## CdInPS (R3m), -1.2% uniaxial strain along [0001]
TASK results
computed Eg: 2.04 eV

## tungsten hemiboride (W2B) (I4/mcm), [100] axis strained uniaxially by +4.5%
DFT (LDA) results
computed Eg: 0.00 eV
observed: unstrained W2B (I4/mcm): band gap 0 eV (a metal, no gap)

## barium zinc oxide (BaZnO2) (R-3m)
DFT-HSE06 results
computed Eg: 3.86 eV

## PtCuAl2 (Fm-3m)
GAM results
computed Eg: 0.00 eV